CH5NTeZn (Pbca): theory against experiment

### Volume
| source | value | notes |
|---|---|---|
| r2SCAN+rVV10 | 12.15 Å³/atom | calculated |
| experiment | 13.10 Å³/atom | 293 K, diffraction |